When Rb4HCl2Br [P2/m] (+1% uniaxial strain along [100]) is calculated with r2SCAN meta-GGA (remark: without LO-TO splitting), the highest Γ-point phonon frequency is 446 cm^-1.
We ran r2SCAN meta-GGA on Bi2TeS3 [P1] and found that its polycrystalline transverse sound velocity is 1.117 km/s and its θ_D from elastic constants is 118.7 K.
We ran DFT (PBEsol) on CdHg3S3Se [R3m] and found that its compression modulus is 58 GPa.
When CsCl-type CoGa (at 9 GPa) is calculated with SG4, the average DOS within approximately ±0.2 eV of the Fermi level is 0.659 states/eV per atom and the mean magnitude of the group velocity on the Fermi surface is 2.750 10⁵ m/s.
When NaGaAs (sodium gallium arsenide) [C2/m] (-3% biaxial strain in the (001) plane, other dimensions held) is calculated with DFT (PBEsol) (remark: without LO-TO splitting), the highest Γ-point phonon frequency is 277 cm^-1.
We ran DFT (PBEsol) on PbSiAs2 [I-42d] and found that its ΔH_f is 0.05 eV atom⁻¹.
When CuInS2 [Pmn21] is calculated with DFT (PBEsol), the lowest Γ-point phonon frequency excluding acoustic modes (imaginary reported as negative) is 52.65 cm^-1, the average lattice thermal conductivity at 300 K is 5.756 W/m·K and the isotopically pure lattice thermal conductivity κ_pure at 300 K, averaged over x, y and z is 5.779 W/m·K. In the lab, CuInS2 (chalcopyrite, I-42d) shows a thermal conductivity of 0.037 W/(cm K).
We ran DFT (PBEsol) on Y2Ta2GeSi [P4mm] (remark: without LO-TO splitting) and found that its highest Γ-point phonon frequency is 308 cm^-1.
When Sr2Zn [I4/mcm] is calculated with r2SCAN meta-GGA, the ΔH_f is -0.09 eV atom⁻¹.
We ran SG4 on ScAlSi2O7 [C2] (on the lattice of LuAlSi2O7) and found that its mean electronic dielectric constant ε_∞ is 3.442 and its long-wavelength index of refraction (isotropic average) is 1.855.
When 2H-vanadium(IV) telluride is calculated with HSE06+D3(BJ), the atomic volume is 23.5 Å³ per atom. Experiment gives VTe2 (C2/m) a volume of 24.47 Å³/atom (diffraction).
We ran r2SCAN meta-GGA on the Ta-Ni compound Ta2Ni [Fmmm] and found that its average DOS within approximately ±0.4 eV of the Fermi level is 0.871 states/eV per atom.
We ran rVV10 on the Rh-Ni-Mg compound RhNi2Mg3 [P4/mmm] and found that its theoretical band gap E_g is 0.00 eV.
We ran r2SCAN meta-GGA on wolframite-type NiMoO4 [P2/c] (-3% biaxial strain in the (001) plane, other dimensions held) (remark: not the ground state) and found that its largest local spin magnetic moment μ_spin is 1.604 μB, its total energy per atom referenced to zero strain is 24.16 meV/atom and its half-trace of the in-plane stress tensor (compression negative) is -13.26 GPa. In experiments on unstrained NiMoO4 (C2/m), the ordered moment is 1.62 μB (for Ni, 1.5 K, neutron powder diffraction).
We ran DFT (PBEsol) on Si5GeSn4 [I-4m2] (at 2 GPa) and found that its lowest Γ-point phonon frequency excluding acoustic modes (imaginary reported as negative) is 52.30 cm^-1.
We ran r2SCAN meta-GGA on MnCo2S4 (manganese cobalt sulfide) [P-1] (remark: not the ground state; doubtful: it relaxed to a cell whose proportions differ from the given one's by over 8%) and found that its atomic volume is 15.7 Å³ per atom.
When YHfPt4Zn2 [P-6m2] is calculated with PET-OMat-S (machine-learned potential), the atomic volume is 18.1 Å³ per atom.
When CO2 (carbon dioxide) [C2] (-1% biaxial strain in the (001) plane) is calculated with r2SCAN meta-GGA, the lowest Γ-point phonon frequency excluding acoustic modes (imaginary reported as negative) is 154.3 cm^-1, the mean electronic dielectric constant ε_∞ is 2.695 and the long-wavelength index of refraction (isotropic average) is 1.642. In experiments on unstrained CO2 (solid, Pa-3), the refractive index is 1.41 (at 589 nm).
When Al5P2As2Sb [R3m] is calculated with r2SCAN meta-GGA (remark: without LO-TO splitting), the highest Γ-point phonon frequency is 455 cm^-1.
When CuCd2GaSe4 (copper cadmium gallium selenide) [I-4] (-2.4% biaxial strain in the (110) plane) is calculated with SevenNet-l3i5 (machine-learned potential), the lowest Γ-point phonon frequency excluding acoustic modes (imaginary reported as negative) is 45.22 cm^-1.
When SrTiF6 (strontium fluorotitanate) [Fm-3m] is calculated with r2SCAN meta-GGA (remark: doubtful), the CBM effective mass is 5.63 mₑ.
When monoclinic zirconium(IV) molybdate [C2/c] (-2.25% uniaxial strain along [001]) is calculated with r2SCAN+rVV10, the atomic volume is 12.7 Å³ per atom. When unstrained ZrMo2O8 (C2/c) is measured, the volume is 13.00 Å³/atom (diffraction).
When TiMoGe4 (titanium molybdenum germanide) [Cmmm] is calculated with DFT-LDA, the ΔH_f is -0.32 eV atom⁻¹.
We ran vdW-DF-cx on monoclinic wolframite-type cupric tungstate (remark: not the ground state; doubtful: the run may have ended in a false, metastable or unconverged electronic or spin state) and found that its net spin moment is 0.00 μ_B/atom.
When LaYMo2N6 (lanthanum yttrium molybdenum nitride) [Pm] (+1.2% uniaxial strain along [001]) is calculated with DFT (PBEsol), the atomic volume is 15.9 Å³ per atom.
When Al3B2As4Sb [R3m] is calculated with EV93, the theoretical band gap E_g is 0.00 eV.
When Cd3Zn2STe4 [Cm] (-1.2% biaxial strain in the (010) plane) is calculated with r2SCAN+SOC, the theoretical band gap E_g is 1.08 eV.
When Hf2ZrMoC4 (hafnium zirconium molybdenum carbide) [Pmmm] (on the lattice of Ti2ZrMoC4) is calculated with PBEsol+DMFT, the largest screened d-shell local moment in the paramagnetic phase is 0.113 μB, the largest unscreened (instantaneous) d-shell local moment is 1.720 μB and the quasiparticle mass enhancement 1/Z is 1.037.
We ran r2SCAN meta-GGA on Cu3PO4 (cuprous phosphate) [P-43m] and found that its atomic volume is 11.2 Å³ per atom.
When LaSc2NO2 [P-3m1] is calculated with WC, the average DOS within approximately ±0.2 eV of the Fermi level is 0.220 states/eV per atom.
We ran optB88-vdW on the Sc-Pt-Au compound Sc3Pt2Au [P4/mmm] and found that its average DOS within approximately ±0.2 eV of the Fermi level is 0.666 states/eV per atom.
When BaAg2SiSe4 [I-42m] is calculated with r2SCAN meta-GGA, the atomic volume is 26.3 Å³ per atom.